Q: What does r²SCAN+rVV10 give for WO$_{3}$ (Cmcm)?
A: The calculated smallest direct gap is 1.785 eV.
In experiments on WO3 (P21/c), the smallest direct gap is 3.5 eV (direct optical gap, photoelectrochemical).

Q: What does GGA-PBEsol give for In$_{2}$Cu (P$\bar{3}$m1) (under an applied pressure of 1 GPa)?
A: The calculated band gap is 0.00 eV.

Q: What does MACE-MPA-0 (machine-learned potential) give for Lu3AlN (Pm-3m)?
A: The formation energy is -0.99 eV per atom.

Q: What does SevenNet-0 (machine-learned potential) give for Pb$_{3}$Ba (Pm$\bar{3}$m)?
A: The formation energy is -0.39 eV per atom.
As measured, Pb3Ba (R-3m) has a formation enthalpy of -42 kcal/mol (298 K).

Task: estimate the GGA-PBE result for MoW (Cmmm) (+1% strain applied along the [001] axis) (remark: doubtful).
Answer: energy relative to the unstrained cell 1.506 meV/atom

Q: What does GGA-PBE give for PtPdS$_{2}$ (P$\bar{3}$m1)?
A: The formation energy is -0.14 eV per atom.

Task: estimate the GGA-PBEsol result for Ru$_{2}$Mg (Fd$\bar{3}$m).
Answer: volume 15.6 Å³ per atom

Q: What does GGA-PBE give for TiAl2 (Cmmm) (-0.75% biaxial strain in the (001) plane)?
A: The volume is 15.9 Å³ per atom.
As measured, unstrained TiAl2 (Cmmm) has a volume of 16.09 Å³/atom (diffraction).